First-principles data

Cu replacing Au (CuAu) in B2 MgAu (1 in every 16 substituted) was studied in r2SCAN (remark: doubtful), where its substitution energy equals 1.07 eV.

SrCaC2As4 (No. 47) was studied in revPBE, where its density of states within about 0.4 eV of the Fermi level equals 0.185 states/eV per atom.

NaCdGa2 (No. 225) was studied in MACE-MPA-0 (machine-learned potential), where its shear modulus (Hill average) equals 9.09 GPa, its Young's modulus (Hill average) equals 24.99 GPa, its elastic constant C11 equals 38.07 GPa, its elastic constant C12 equals 30.53 GPa, its elastic constant C44 equals 16.16 GPa and its highest zone-centre vibration of the computed cell equals 180.1 cm⁻¹.

Within HSE06@PBE, the (100) surface of BaCdSbF (P4/nmm) (9.1 Å film) is found to have an ionization energy of 3.41 eV.

Ga2InPAs2 (I-4m2) was studied in PBE (remark: doubtful: it includes the strain energy of another functional's geometry), where its energy of formation equals -0.29 eV/atom.

The (11-20) surface of 15R-ZnS (R3m) (5.7 Å film) was studied in PBEsol, where its ionization energy equals 6.13 eV. In experiments on ZnS (phase not stated), the ionisation energy is 7.5 eV (photothreshold).

Within HSE06@PBE, the MgCdSe2(11-20) surface (No. 156) (thickness t = 4.3 Å) is found to have an electron affinity of 3.32 eV.

Within PBE+D3(BJ), Sb4S3Te3 (Cm) is found to have a lattice constant a of 19.25 Å, a lattice constant b of 4.073 Å, a lattice constant c of 7.041 Å, a density of 5.859 g/cm³, a mean distance to the nearest neighbour of 2.818 Å and a β of the conventional cell of 97.39 °.

A two-dimensional crystal of Ta2TeS3 was studied in PBEsol (remark: doubtful), where its density of states within about 0.4 eV of the Fermi level equals 0.624 states/eV per atom.

the In2NP(11-20) surface (No. 156) (thickness t = 9.7 Å) was studied in PBE, where its surface energy equals 0.35 J/m2.

Within HSE06, the (11-20) surface of MgZnO2 (R3m) (8.2 Å film) is found to have a calculated smallest direct gap of 3.409 eV. In experiments on MgZnO2 (alloy, P63mc), the band gap is 4.5 eV (film).

Cl substituting for Se (site 3 of 3) in HfSnS2Se2 (Cm) (12.5% Cl) was studied in PBE, where its calculated gap between filled and empty levels equals 0.000 eV.

A neutral Al vacancy (next to 4 P) in Al4P3As (Amm2) (under -1.2% of biaxial strain in the (001) plane, 32-atom cell, from the pure elements) was studied in MACE-MPA-0 (machine-learned potential), where its defect formation energy equals 3.76 eV.

Neutral antisite P on the As sublattice (PAs) (site 2 of 2) in Al4PAs3 (No. 38) (64-atom host supercell, chemical potentials taken from the elemental phases) was studied in LDA (remark: doubtful: it includes the strain energy of another functional's geometry), where its defect formation energy equals -0.22 eV.

Within PBEsol, a neutral missing Si atom (VSi) in HfSiC2 (No. 36) (biaxially strained by +1.5% in the (10-10) plane (ordered-cell indices), supercell of 32 atoms) (remark: doubtful: the cells may differ in a second way, such as a distortion that only some of them made, so their differences needn't come from the stated change) is found to have a mean outward shift of the defect site's first shell of neighbours of 0.566 Å and a largest shift of a host atom of 1.489 Å.

Within HSE06@PBE, the wurtzite CdSe(10-10) surface (thickness t = 18.7 Å) is found to have an ionization energy of 6.20 eV. As measured, CdSe (wurtzite, P63mc) has an ionisation energy of 6.5 eV.